Simulation summary

Crystal & Symmetry & System & Theory & Remark & Volume per atom [A^3/atom] & experiment \\
\hline
InAl3S4F4 & P3m1, no. 156 & - & rVV10 & - & 20.1 & - \\
InIrY & C2/m, no. 12 & - & HSE06 & - & 22.0 & - \\
Cr3WTa4N4 & Amm2, no. 38 & - & r²SCAN & - & 11.4 & - \\
ZnRb2H4 & I4/mmm, no. 139 & - & PBEsol & - & 15.6 & - \\
AlAgPdHf & P-42m, no. 111 & - & PBEsol & - & 16.7 & - \\
cubic Sc2O3 & Ia-3, no. 206 & - & MACE-MPA-0 (machine-learned potential) & - & 12.2 & volume = 11.96 Å³/atom (diffraction) \\
NiPd2Ge4 & R-3m, no. 166 & - & PBEsol & - & 16.2 & - \\
MoVTa & Imma, no. 74 & - & HSE06 & - & 15.8 & - \\
HfTi3C3Si & R3m & +1% uniaxial strain along [0001] & PBEsol & - & 12.1 & - \\
VRbBr6 & F-43m, no. 216 & uniaxial [001] strain of +3% & PBEsol & - & 33.2 & - \\
CdBe4S5 & P3m1, no. 156 & - & r²SCAN & - & 16.4 & - \\
GdPd2Si2 & I4/mmm & - & HSE03 & - & 17.2 & - \\
Ni2PdPt2Fe5 & P4/mmm, no. 123 & +2.4% isotropic strain within the (100) plane & PBEsol & - & 12.8 & - \\
OsMnSi2 & P21, no. 4 & - & PBEsol & - & 12.3 & - \\
InPS2Se2 & P1 & - & HSE06 & - & 27.4 & - \\
urea (CH4N2O) & P-421m, no. 113 & under 1 GPa & r2SCAN+D3(BJ) & - & 8.3 & CH4N2O (P-421m) at ambient pressure: volume = 9.09 Å³/atom (60 K, diffraction) \\
C10F8 & P21/c, no. 14 & under 0.5 GPa & PET-OMat-S+D3(BJ) (machine-learned potential) & - & 12.4 & C10F8 (P21/c) at ambient pressure: volume = 11.76 Å³/atom (100 K, diffraction) \\
MoOBr2 & C2/m, no. 12 & under 4 GPa & rev-vdW-DF2 & - & 19.6 & - \\
La2GeBr2 & P-3m1, no. 164 & - & MACE-MPA-0+D3(BJ) (machine-learned potential) & - & 32.2 & - \\
TaK2Br6 & Fm-3m, no. 225 & uniaxial [110] strain of -1.2% & PBEsol & - & 30.5 & - \\
RuCaO4 & I41/a, no. 88 & - & r²SCAN & not the ground state & 12.9 & - \\
Sc2TaMn2 & Cmmm & - & MACE-MPA-0 (machine-learned potential) & - & 17.5 & - \\
B7N3P3As & Imm2, no. 44 & - & r²SCAN & - & 9.3 & - \\
Al6Te7Se & Pm & at 2 GPa & rev-vdW-DF2 & - & 25.1 & - \\
α-O & - & under 3 GPa & r2SCAN+D3(BJ) & - & 13.4 & - \\
AlGa5N3As3 & P3m1, no. 156 & -1.2% isotropic strain within the (0001) plane & PET-MAD-S 1.6 (machine-learned potential) & - & 16.2 & - \\
In3ZnCo8Mn4 & Pm-3m, no. 221 & - & PBEsol & - & 12.3 & - \\
AgYBa2O4 & P4/mmm, no. 123 & under 20 GPa & HSE06 & - & 16.9 & - \\
Ga4V5 & I4/mmm, no. 139 & - & r²SCAN & - & 14.0 & - \\
Pd3Pt2Si4 & P3m1, no. 156 & under 10 GPa & BEEF-vdW & - & 15.4 & - \\
Cu4SiGeTe6 & Cm, no. 8 & -2.4% isotropic strain within the (100) plane & PBEsol & - & 25.0 & - \\
BiLaKCsSe4 & P2/m, no. 10 & - & PBEsol & - & 32.7 & - \\